Computed values

wurtzite AlP(10-10) (13.5 Å film) was studied in rSCAN, where its electron affinity equals 3.9 eV. Sn incorporated on the Al sublattice (Sn_{Al}) (site 2 of 2) in ScInAl4N6 in No. 8 (1 in 12) was studied in GGA-PBE, where its calculated widest gap near the Fermi level equals 2.620 eV and its calculated gap between filled and empty levels equals 0.000 eV. zincblende CdTe(110) (13.8 Å film) was studied in PBE+D3, where its ionization energy equals 5.2 eV. Experiment gives it an ionisation energy of 5.8 eV ((110) face). 1T-TaSe2 (under -3% of biaxial strain in the (0001) plane) was studied in rev-vdW-DF2, where its density of states within about 0.4 eV of the Fermi level equals 0.440 states/eV per atom.